First-principles data

Compound	Space group	System	Functional	Remark	Result	lab value
trigonal NaBiTeSe	No. 156	P3m1 order with 67% unlike pairs	GGA-PBE	-	lattice constant a 5.246 Å; lattice constant c 13.33 Å; density 4.585 g/cm³; mean distance to the nearest neighbour 2.841 Å	-
PtNi3Al4	Cmmm	-	GGA-PBEsol	-	lattice constant a 5.860 Å; lattice constant b 11.65 Å; lattice constant c 2.903 Å; density 8.027 g/cm³; mean distance to the nearest neighbour 2.504 Å; shortest distance from Al to its first shell of neighbours 2.485 Å	-
rhombohedral VWN2 (vanadium tungsten nitride)	No. 166	at 5 GPa	GGA-PBE	doubtful	lattice constant a 2.841 Å; lattice constant c 16.15 Å; density 11.60 g/cm³; mean distance to the nearest neighbour 2.099 Å; shortest distance from N to its first shell of neighbours 2.075 Å; longest distance from N to its first shell of neighbours 2.170 Å	-
cubic Fe	No. 225	-	GGA-PBEsol	doubtful	lattice constant a 3.402 Å; density 9.421 g/cm³; mean distance to the nearest neighbour 2.406 Å	Fe (Fm-3m): a = 3.577 Å (nanostructure); Fe (native iron, cubic, Im-3m): density = 7.88 g/cm³
PtS2	P-3m1	+1% uniaxial strain along [1-100]	PBE+D3(BJ)	-	lattice constant a 3.603 Å; lattice constant c 4.650 Å; density 8.287 g/cm³; mean distance to the nearest neighbour 2.393 Å; shortest distance from Pt to its first shell of neighbours 2.393 Å; longest distance from Pt to its first shell of neighbours 2.400 Å	unstrained PtS2 (CdI2 type (C6), P-3m1): a = 3.54, c = 5.02 Å; unstrained PtS2 (P-3m1): density = 7.66 g/cm³ (298 K)
MnCo2P2O8	P21/c	-	PBE+U	-	lattice constant a 5.248 Å; lattice constant b 6.665 Å; lattice constant c 9.905 Å; β of the conventional cell 117.0 °	-
monoclinic Co2SnWO7 (cobalt tin tungsten oxide)	No. 8	-	GGA-PBEsol	-	lattice constant a 6.722 Å; lattice constant b 8.436 Å; lattice constant c 5.342 Å; density 6.032 g/cm³; mean distance to the nearest neighbour 1.883 Å; β of the conventional cell 104.6 °	-
rhombohedral BiRuO3 (bismuth ruthenium oxide)	No. 161	-	r²SCAN	-	lattice constant a 5.748 Å; lattice constant c 12.73 Å; density 9.796 g/cm³; mean distance to the nearest neighbour 2.114 Å; shortest distance from Ru to its first shell of neighbours 2.051 Å; longest distance from Ru to its first shell of neighbours 2.067 Å	-
WMoS2Se2	Pm	+2% biaxial strain in the (001) plane	r²SCAN+D3(BJ)	-	lattice constant a 5.710 Å; lattice constant b 3.299 Å; lattice constant c 12.65 Å; density 6.995 g/cm³; mean distance to the nearest neighbour 2.456 Å; shortest distance from Mo to its first shell of neighbours 2.420 Å	-
orthorhombic HfTiO4 (hafnium titanium oxide)	No. 47	-1.2% uniaxial strain along [100]	r²SCAN	-	lattice constant a 3.061 Å; lattice constant b 6.675 Å; lattice constant c 6.711 Å; density 7.032 g/cm³; mean distance to the nearest neighbour 1.996 Å; shortest distance from Ti to its first shell of neighbours 1.968 Å	unstrained HfTiO4 (Pbcn): density = 7.21 g/cm³
monoclinic PtPdNi2Si4 (platinum palladium nickel silicide)	No. 6	-2% biaxial strain in the (100) plane	GGA-PBE	-	lattice constant a 5.519 Å; lattice constant b 3.380 Å; lattice constant c 5.758 Å; density 8.213 g/cm³; mean distance to the nearest neighbour 2.325 Å; shortest distance from Pt to its first shell of neighbours 2.411 Å	-
orthorhombic intermetallic WMo	No. 67	+1% biaxial strain in the (100) plane	r²SCAN	-	lattice constant a 3.136 Å; lattice constant b 4.525 Å; lattice constant c 9.038 Å; density 14.49 g/cm³; mean distance to the nearest neighbour 2.748 Å; shortest distance from Mo to its first shell of neighbours 2.746 Å	-
MoB-type WB	-	-1% uniaxial strain along [110]	r²SCAN	-	lattice constant a 3.118 Å; lattice constant c 16.96 Å; density 15.68 g/cm³; mean distance to the nearest neighbour 2.091 Å; shortest distance from B to its first shell of neighbours 1.882 Å; longest distance from B to its first shell of neighbours 1.882 Å	unstrained WB (tetragonal, I41/amd): a = 3.11, c = 16.92 Å; unstrained WB (α, I41/amd): density = 15.744 g/cm³
TiBiFe2O6	R3	+3% biaxial strain in the (0001) plane	GGA-PBEsol	-	lattice constant a 5.428 Å; lattice constant c 13.53 Å; density 6.704 g/cm³; mean distance to the nearest neighbour 2.008 Å; shortest distance from Bi to its first shell of neighbours 2.302 Å; longest distance from Bi to its first shell of neighbours 2.460 Å	-
orthorhombic Ti3VSi8 (titanium vanadium silicide)	No. 38	-0.8% biaxial strain in the (001) plane	r²SCAN	-	lattice constant a 7.056 Å; lattice constant b 3.469 Å; lattice constant c 13.43 Å; density 4.236 g/cm³; mean distance to the nearest neighbour 2.460 Å; shortest distance from Ti to its first shell of neighbours 2.536 Å	-
rhombohedral AgBiSe2	-	-	GGA-PBE	-	lattice constant a 4.196 Å; lattice constant c 19.84 Å; density 7.819 g/cm³; mean distance to the nearest neighbour 2.909 Å; shortest distance from Se to its first shell of neighbours 2.884 Å; longest distance from Se to its first shell of neighbours 2.983 Å	a = 4.165, c = 19.793 Å (diffraction); AgBiSe2 (P-3m1): density = 7.95 g/cm³ (300 K, X-ray density)
monoclinic Ti2WNiSi4 (titanium tungsten nickel silicide)	No. 6	-	GGA-PBEsol	-	lattice constant a 4.841 Å; lattice constant b 3.697 Å; lattice constant c 6.180 Å; density 6.847 g/cm³; mean distance to the nearest neighbour 2.377 Å; β of the conventional cell 98.90 °	-
zinc-blende AlP	F-43m	-	GGA-PBEsol	-	lattice constant a 5.467 Å; density 2.355 g/cm³; mean distance to the nearest neighbour 2.367 Å; shortest distance from P to its first shell of neighbours 2.367 Å; longest distance from P to its first shell of neighbours 2.367 Å	a = 5.451 Å (300 K), density = 2.38 g/cm³ (zincblende)
Sn3Zn3As4	P-42m	at 0.5 GPa	GGA-PBE	-	lattice constant a 6.431 Å; lattice constant c 6.358 Å; density 5.380 g/cm³; mean distance to the nearest neighbour 2.702 Å; shortest distance from Zn to its first shell of neighbours 2.581 Å; longest distance from Zn to its first shell of neighbours 2.630 Å	-
trigonal Bi5SbTe6	No. 156	-	PBE+D3(BJ)	-	lattice constant a 4.405 Å; lattice constant c 23.71 Å; density 8.053 g/cm³; mean distance to the nearest neighbour 3.089 Å	-
cubic K3W4S12 (potassium tungsten sulfide)	No. 229	at 8 GPa	GGA-PBEsol	-	lattice constant a 9.178 Å; density 5.315 g/cm³; mean distance to the nearest neighbour 2.445 Å; mean distance from the S site to its 2 nearest neighbours 2.295 Å	-
calcite-type SrCO3	-	-3% uniaxial strain along [1-100]	r²SCAN	-	lattice constant a 5.120 Å; lattice constant c 18.65 Å; density 3.407 g/cm³; mean distance to the nearest neighbour 1.535 Å; shortest distance from C to its first shell of neighbours 1.292 Å; longest distance from C to its first shell of neighbours 1.292 Å	unstrained SrCO3 (strontianite, Pnma): density = 3.7 g/cm³
Cd2Sc2O5	P-3m1	at 4 GPa	rev-vdW-DF2	-	lattice constant a 3.237 Å; lattice constant c 12.28 Å; density 5.883 g/cm³; mean distance to the nearest neighbour 2.184 Å; mean distance from the Sc site to its 3 nearest neighbours 2.005 Å	-
trigonal Ce2HfO6 (cerium hafnium oxide)	No. 164	-	GGA-PBEsol	-	lattice constant a 3.747 Å; lattice constant c 9.058 Å; density 8.365 g/cm³; mean distance to the nearest neighbour 2.229 Å	-